DFT results

Pd3Ag (I4/mmm) by DFT-r2SCAN → electrical resistivity at 300 K 15 μΩ-cm
PtCu2Al (No. 123) by DFT-r2SCAN → electrical resistivity at 300 K 10 μΩ-cm
ScZrSnC (No. 186) by DFT-r2SCAN → electrical resistivity at 300 K 18 μΩ-cm
TiNbCu (P4/nmm) by DFT-r2SCAN → electrical resistivity at 300 K 27 μΩ-cm
SrPd2P2 (P4/mmm) by DFT-PBEsol → electrical resistivity at 300 K 27 μΩ-cm
Ti2Mo3WC3 (No. 156) by DFT-PBEsol → electrical resistivity at 300 K 23 μΩ-cm
Ti2Ni2GeSi (P4mm) by DFT-r2SCAN (remark: doubtful) → electrical resistivity at 300 K 39 μΩ-cm
V6WMo (Amm2) by DFT-r2SCAN → electrical resistivity at 300 K 24 μΩ-cm
V4CP2N (No. 164) by DFT-PBEsol → electrical resistivity at 300 K 31 μΩ-cm
Ta3Zr2CN4 (No. 156), at the lattice parameters of Ta3Nb2CN4 by DFT-PBEsol → electrical resistivity at 300 K 32 μΩ-cm
Ta2Mo3 (No. 139), at the lattice parameters of W2Mo3 by DFT-r2SCAN → electrical resistivity at 300 K 5 μΩ-cm [observed: unstrained Mo0.6Ta0.4 (alloy, Im-3m): resistivity = 21.2 μΩ cm (273 K, dc four-probe)]
V6Al2C (No. 71) by DFT-PBEsol → electrical resistivity at 300 K 56 μΩ-cm
SrZn2Ge2 (No. 164) by DFT-r2SCAN → electrical resistivity at 300 K 33 μΩ-cm [observed: SrZn2Ge2 (I4/mmm): resistivity = 53.6 μΩ cm (single crystal, in the basal plane, 295 K, four-probe)]
Nb4SiC2P (No. 187) by DFT-PBEsol → electrical resistivity at 300 K 22 μΩ-cm
Sc2SeS (No. 194) by DFT-r2SCAN → electrical resistivity at 300 K 43 μΩ-cm
Hf3Ru2Pd (No. 123) by DFT-PBEsol → electrical resistivity at 300 K 36 μΩ-cm
TaNi2B2 (No. 139) by DFT-PBEsol → electrical resistivity at 300 K 12 μΩ-cm
Ga2NAs (No. 156), (0001) plane strained biaxially by -0.5% by DFT-r2SCAN → electrical resistivity at 300 K 42 μΩ-cm
TaSb2 (No. 139), at the lattice parameters of HfSb2 by DFT-PBEsol → electrical resistivity at 300 K 29 μΩ-cm
Mo2CGe (No. 160), at the lattice parameters of V2CGe by DFT-PBEsol → electrical resistivity at 300 K 33 μΩ-cm
Ba2MgAl7 (No. 115), at the lattice parameters of Ba2ZnAl7 by DFT-r2SCAN → electrical resistivity at 300 K 23 μΩ-cm
ScPd2Ag (No. 123) by DFT-r2SCAN → electrical resistivity at 300 K 15 μΩ-cm
Rh3In (No. 221) by DFT-r2SCAN → electrical resistivity at 300 K 22 μΩ-cm
YCu2Ge2 (No. 139) by DFT-r2SCAN → electrical resistivity at 300 K 14 μΩ-cm